Calculated properties

| formula | symmetry | system | theory | remark | volume [Å³ per atom] | experimental value |
|---|---|---|---|---|---|---|
| eta2-AlCu | - | +2.25% biaxial strain in the (001) plane | EAM (force field) | - | 13.6 | unstrained AlCu (C2/m): volume 14.03 Å³/atom (diffraction) |
| SrNbPO₂ | P4/mmm, #123 | - | r2SCAN | - | 16.6 | - |
| NaMg₄PAs₂ | P4/mmm, #123 | - | MACE-MPA-0 (machine-learned potential) | - | 24.2 | - |
| WVO₄ | I4₁md, #109 | - | PBEsol | - | 10.4 | - |
| rhodium (Rh) | - | +2% uniaxial strain along [110] | MEAM (force field) | - | 13.9 | unstrained Rh (Fm-3m): volume 13.75 Å³/atom (diffraction) |
| ditantalum silicide (Ta₂Si) | I4/mcm, #140 | +0.8% uniaxial strain along [110] | r²SCAN+SOC | - | 16.1 | - |
| TiSnPt2S8 | P2/m | - | r²SCAN+rVV10 | - | 20.1 | - |
| titanium nitride (TiN) | - | - | PBEsol | - | 9.3 | volume 9.51 Å³/atom (diffraction) |
| ordered HgSe₀.₇₅Te₀.₂₅ | R3m, #160 | -2% biaxial strain in the (0001) plane | CHGNet 0.3.0 (machine-learned potential) | - | 32.1 | - |
| MoMn₂Al₅ | I4/mmm, #139 | - | HSE06 | doubtful | 14.8 | - |
| Cs₂SiCl₅Br | I4mm, #107 | - | PET-MAD-S 1.6 (machine-learned potential) | - | 31.0 | - |
| TaTi₃P₄ | C2, #5 | at 12 GPa | r2SCAN | - | 14.6 | - |